| compound | symmetry | system | functional | remark | result | experimental value |
|---|---|---|---|---|---|---|
| C14 ZrAl₂ | P6₃/mmc, No. 194 | neutral Va_{Al} center (site 2 of 2), supercell size: 36 atoms | optB88-vdW | - | electronic density of states near the Fermi level (within about 0.4 eV) 0.524 states/eV per atom | - |
| La₂Zn₆Sn₃ | P-62m, No. 189 | - | PET-OMat-S (machine-learned potential) | - | stiffness matrix element C44 30.97 GPa; highest phonon frequency at q = 0 for the cell used in the calculation 219.4 cm⁻¹; Poisson's ratio (Hill) 0.294; polycrystalline longitudinal sound velocity 3.790 km s⁻¹; aggregate shear-wave velocity VS 2.046 km s⁻¹; elastic-constant Debye temperature TD 241.0 K | - |
| In₄TeSe₂S | P3m1, No. 156 | P_{Se} center (site 2 of 2), 12.5% P doping | PBE+D3(BJ) | - | unit-cell edge length a 4.068 angstrom; cell length c 16.55 angstrom; mean dopant-site bond length (CN = 3) 2.521 angstrom; lattice volume change on a per-atom basis -0.596 % | - |
| Mg₂ZnO₃ | P-3m1, No. 164 | In_{Zn} center, substituted fraction x = 1/9 | PBEsol | - | computed max. energy gap near EF 2.769 eV; computed HOMO-LUMO gap 0.000 eV | - |
| chernovite-(Y) (YAsO₄) | - | (110) face, 7.5 Å thin film | r²SCAN | - | mean nearest-neighbour (NN) spacing 1.796 angstrom; z_max − z_min of the slab's atomic positions 6.928 angstrom; shortest nearest-neighbor distance 1.693 angstrom | - |
| LaMn₂Ge₂ | I4/mmm, No. 139 | neutral Va_{La} center, 25-atom supercell, referenced to the pure elements | PBE | - | energy of formation 3.9 eV | - |
| VO₂(R) | - | neutral Va_{O} center, V-rich limit, 24-atom supercell | PBEsol | - | energy of formation 0.2 eV | - |
| marcasite-type NiSb₂ | - | - | r2SCAN+rVV10 | - | electronic density of states near the Fermi level (within about 0.2 eV) 0.382 states/eV per atom | - |
| Cu₃Al₅ | Pmm2, No. 25 | neutral Va_{Al} center (site 2 of 4), Cu-rich limit, 32-atom supercell | SevenNet-0 (machine-learned potential) | - | energy of formation -0.2 eV | - |
| Pt2Pd3 | C2/m | - | EAM (force field) | - | polycrystalline shear modulus in the Voigt-Reuss-Hill approximation 62.58 GPa; VRH-averaged elastic modulus E 173.5 GPa | - |
| (100)-oriented CsScF₄ surface | I-4m2, No. 119 | 16.2 Å thin film | PBE | - | electron affinity χ 2.3 eV | - |
| NbRu2Al | P4/mmm | (110) surface, 8.8 Å film | PBE | - | WF 4.6 eV | - |
| Ga2LuInO6 | R3 | - | PBE+D3(BJ) | - | computed bandgap energy 2.4 eV | - |
| Fe2Co | Fmmm | (100) surface, 4.2 Å film | PBEsol | - | spin polarization near the Fermi level -76.51 %; highest spin moment of any atom 2.928 μB | - |
| (100)-oriented rutile RuO₂ surface | - | 4.5 Å thin film | PBEsol | - | WF 5.4 eV | RuO2 (tetragonal, P42/mnm): work function = 5.2 eV |
| TiSn₃S₄Te₄ | R3m, No. 160 | - | PBE+rVV10L | - | electronic density of states near the Fermi level (within about 0.4 eV) 0.408 states/eV per atom | - |
| FeCo₂Pt | Pmmm, No. 47 | neutral Va_{Co} center, 32-atom supercell, referenced to the pure elements | r2SCAN+rVV10 | doubtful: it includes the strain energy of another functional's geometry | energy of formation 1.3 eV | - |
| B33 ZrNi | Cmcm, No. 63 | - | PW91 | doubtful: it includes the strain energy of another functional's geometry | enthalpy of formation -0.5 eV/atom | formation enthalpy = -97.1 kJ/mol (powder, calorimetry) |
| (100)-oriented orthorhombic ZnGeN₂ surface | Pna2₁, No. 33 | 5.4 Å thin film | PBEsol | - | computed bandgap energy 1.5 eV | bulk ZnGeN2 (orthorhombic, Pna21): band gap = 3.3 eV |
| alpha-quartz GeO₂ | - | - | HSE06@PBE | - | computed bandgap energy 4.9 eV | band gap = 6.6 eV (hexagonal, quartz type) |
| RuCuAl2 | P4/mmm | (110) surface, 4.3 Å film | PET-OMat-S (machine-learned potential) | - | surface formation energy 1.7 J/m2 | - |
| CsRbMnHgF6 | F-43m | - | PET-OMat-S (machine-learned potential) | - | highest phonon frequency at q = 0 for the cell used in the calculation 389.9 cm⁻¹ | - |
| (11-20)-oriented InAlNSb surface | P3m1, No. 156 | 3.9 Å thin film | PBE | doubtful: it includes the strain energy of another functional's geometry | surface formation energy 0.2 J/m2 | - |
| (0001)-oriented 4H-Ge surface | P6₃/mmc, No. 194 | slab thickness 13.3 Å, H-passivated | PBE | - | z_max − z_min of the non-H nuclei in the slab 10.69 angstrom; minimum interatomic distance excluding H atoms 2.476 angstrom | - |